Simulation summary

r²SCAN gives Cu5Na2Si4O14 in P-1 (remark: with most of the surface rearranged) an elongation of the crystal's equilibrium form of 1.1, a degree of flatness of the equilibrium particle shape of 1.32, a Wulff area fraction of the main facet family of 32 %, a weighted surface energy γ̄ (Wulff shape) of 0.81 J/m², a formation energy of a 5-nanometer particle of -1.901 eV/atom and an equilibrium morphology sphericity of 0.86.
r²SCAN gives La5Cu6 in Cmmm an average volume per atom of 23.9 Å³ per atom.
r2SCAN+rVV10 predicts that a hexagonal La2O3(11-22) slab in P-3m1 has a surface formation energy of 1.21 J/m².
the study of adsorption in HSE06 (starting from r2SCAN's structures) gives a barite-type MnBaO4(210) slab a ΔE_H* (HSE06) of -1.91 eV.
r²SCAN predicts that a neutral vacant nickel site in L12 PtNi3 in Pm-3m (Ni-rich) has an E_f of 1.27 eV.
r²SCAN gives a CuTi5Sb2(100) slab in I4/mcm an Ead of F using r²SCAN of -2.891 eV.
r²SCAN gives a Rb2O2(001) slab in Immm a surface formation energy of 0.32 J/m².
r2SCAN+rVV10 predicts that Ga2Li3 in R-3m has an average volume per atom of 14.7 Å³ per atom. Measurements on it find a volume of 15.30 Å³/atom (diffraction).
r2SCAN+rVV10 gives Fe4YGe2 in Pnnm an average volume per atom of 14.9 Å³ per atom.
r2SCAN0 predicts that SnSc8Si7O28 in P1 (spin polarisation off) has an average volume per atom of 11.6 Å³ per atom.
HSE06 gives MnSi31B16P16 in C2 a calculated band-gap energy of 0.53 eV.
HSE06 gives fersmite (Nb2CaO6) a calculated band-gap energy of 5.34 eV.
r²SCAN gives Hf3P2 in Pnma a compression modulus of 159 GPa.
r²SCAN predicts that Pd16N in Im-3m (spin polarisation off) has an average volume per atom of 14.6 Å³ per atom.
r²SCAN gives BeMgGe2As4 in I-4 a compression modulus of 67 GPa.
a search for surface states (r2SCAN) gives Y2BaO4 in Pnma (remark: may differ on a face or cut of like energy) a calculated extent of unoccupied surface states into the band gap of 0.35 eV, a calculated extension of filled surface states into the gap from the valence band edge of 0.20 eV and a calculated part of the energy gap Eg taken up by surface states of 0.55 eV.
r2SCAN, against HSE06's band edges gives fluorine incorporated on the oxygen sublattice in orthorhombic As2O5 a donor level below the CBM of 0.66 eV and a depth of the defect's deepest level from the nearer band edge of 0.66 eV.
the study of a defect (r2SCAN+rVV10, against HSE06's band edges) predicts that gallium incorporated on the germanium sublattice in ZnAg2GeTe4 in I-4 has a defect formation energy (DFE) with EF at the center of the band gap, under defect-favoring growth conditions of 0.14 eV.
RPBE gives a NiCaSr(001) slab in P21/m a CO adsorption energy (RPBE) of -0.62 eV.
r2SCAN+rVV10 predicts that Al4La in I4/mmm has a magnetization M of 0.00 μ_B/atom.
r²SCAN predicts that a Sn2Cu4Ca(310) slab in I4/mcm (remark: on (310), with the saddle 0.90 eV below the gas) has a r2SCAN E_act for surface dissociation of CO2 (gas-phase initial state) of 0.00 eV.
r²SCAN gives an interstitial silicon atom in AlGa2Pt2 in P-3m1 (remark: with one Ga atom pushed out of its site) a lattice volume expansion due to a single silicon interstitial of 10.5 Å3.
PBEsol gives MgIn7Nb8F48 in R-3 (remark: the magnetic order is undecided) a magnetization M of 0.02 μ_B/atom.
r2SCAN+U+rVV10 gives ScWO4 in P2/c an E_f of -2.90 eV/atom.